According to HISS, Cd₅HgS₂Te₄ in P3m1 has a computed band gap of 1.04 eV.
According to WC, HfNbV₄ in F-43m has a density of states N(E) averaged over approximately E_F ± 0.2 eV of 1.808 states/eV per atom.
At the r2SCAN0 level, BaCl₆RbSb in P312 shows a computed smallest direct gap of 5.382 eV.
According to BEEF-vdW, CdHg₃O₄ in Pm (+1% biaxial strain in the (010) plane) has a computed band gap of 0.47 eV.
According to SevenNet-0 (machine-learned potential), Ba₂CoNPd in P4/mmm has a volume per atom of 23.8 Å3/atom.
At the HSE06+D3(BJ) level, Sb2Se2Te in R3m (-1.2% uniaxial strain along [1-100]) shows a volume per atom of 26.7 Å3/atom. As measured, unstrained Sb2Se2Te (R3m) has a volume of 28.79 Å³/atom (diffraction).
At the r2SCAN+SOC level, IrYZn in Cmcm shows a volume per atom of 18.8 Å3/atom.
According to LAK, Al₂NbRu₄Ti in P4/mmm has a density of states N(E) averaged over approximately E_F ± 0.2 eV of 0.629 states/eV per atom.